Mg5 Ni3 O8 (space group R3̄m), ↑↑↓ spin order by HLE16 => net magnetic moment 0.12 μB per atom
Cu2 Dy1 Pb2 (space group I4/mmm) by PBEsol => net magnetic moment 0.91 μB per atom
Mn4 Ni4 Pd1 Pt1 (space group P4/m) by PBEsol+SOC => net magnetic moment 1.68 μB per atom
Mg6MnO8 (space group Fm-3m), +1% uniaxial strain along [001], other dimensions held by PBE0-1/3 => net magnetic moment 0.20 μB per atom
Na2ScTiS4 (space group P2/m) by optPBE-vdW => net magnetic moment 0.12 μB per atom
Mn1 Ni1 Pt6 (space group I4/mmm) by v2-sregTM => net magnetic moment 0.73 μB per atom
C1 Cr2 O4 Ti2 Zr1 (space group Imm2), at the lattice parameters of Cr₂ZrTi₂CN₄ by PBEsol => net magnetic moment 0.37 μB per atom
Ca1 O4 Ru1 (space group I4₁/amd), (001)-plane biaxial strain: -3% by PBEsol => net magnetic moment 0.00 μB per atom
VSnTeS2Se (space group Cm) by rVV10 => net magnetic moment 0.16 μB per atom
Hf2Zr2CrN5 (space group Immm), spins alternating (001) planes by PBEsol => net magnetic moment 0.00 μB per atom
RuFeCoGa (space group F-43m) by PBEsol+SOC => net magnetic moment 1.06 μB per atom
Cr1 Hf2 Ir1 (space group P4/mmm) by r2SCAN+SOC => net magnetic moment 0.26 μB per atom
Cr5 Fe3 (space group Cmmm) by r²SCAN (remark: doubtful) => net magnetic moment 0.70 μB per atom
S3 Sn2 Te3 V1 (space group P3m1) by r2SCAN+rVV10 => net magnetic moment 0.15 μB per atom
Cl1 Gd1 O4 Sb2 (space group P4/mmm) by N12 => net magnetic moment 0.88 μB per atom
CrTe2 (space group Pnnm), +0.5% biaxial strain in the (001) plane by PBEsol+SOC (remark: not the ground state) => net magnetic moment 0.00 μB per atom [experimental value: unstrained CrTe2 (P-3m1): saturation moment per atom 0.5667 μB]
MnFeCo2Ni4 (space group Pmm2), on the lattice of MnFePd2Ni4 by r²SCAN => net magnetic moment 1.67 μB per atom
Fe1 S5 Ta2 Te1 (space group Cm) by HSE06 => net magnetic moment 0.25 μB per atom
Cu3 Ti2 (space group P4/nmm), (001)-plane biaxial strain: +3.6% by r2SCAN+D3(BJ) => net magnetic moment 0.07 μB per atom
Se2 V1 (space group R3m), at p = 0.5 GPa by MS-B86bl => net magnetic moment 0.33 μB per atom
Gd3SbO3 (space group C2/m), at 5 GPa by HSE06 (remark: not the ground state) => net magnetic moment 3.00 μB per atom
Ca1 Co1 Ge2 Pd1 (space group I4̄m2) by SCAN+rVV10 => net magnetic moment 0.24 μB per atom
Co5 Mn1 Pt4 (space group P4/m) by optB88-vdW => net magnetic moment 1.24 μB per atom
D03 Fe₃Al, uniaxially strained by +1.5% along [110] by MS-B86bl (remark: doubtful: the cells may differ in a second way, such as a distortion that only some of them made, so their differences needn't come from the stated change) => net magnetic moment 1.70 μB per atom [experimental value: unstrained Fe3Al (Fm-3m): saturation moment per atom 1.3 μB]
Co3 Ni1 Pd2 Pt2 (space group I4̄m2), at the lattice parameters of Fe₂Co₃Pt₂Ni by r²SCAN => net magnetic moment 1.04 μB per atom
F6 Li2 Mo1 (space group P312), (0001)-plane biaxial strain: -1.5% by PBEsol => net magnetic moment 0.22 μB per atom
Cr1 P2 Se6 (space group R3), (0001)-plane biaxial strain: +1.5% by rev-vdW-DF2 => net magnetic moment 0.22 μB per atom
NdNiAl2 (space group Cmcm) by PBEsol => net magnetic moment 0.91 μB per atom
Fe2 Mn2 Ni1 Pd1 Pt2 (space group C2/m) by r²SCAN => net magnetic moment 2.05 μB per atom
O2 V1 (space group C2/m) by PBEsol => net magnetic moment 0.33 μB per atom
Er1 Pt2 Zn3 (space group P6/mmm) by PBEsol => net magnetic moment 0.40 μB per atom
Fe4 Mn1 Pt3 (space group Pmmm) by v2-sregTM => net magnetic moment 2.05 μB per atom